First-principles data

Compound & Symmetry & Functional & V/N [A^3/atom] & observed \\
\hline
TmVO4 & I4_1/amd & r²SCAN & 12.8 & volume 12.66 Å³/atom (diffraction) \\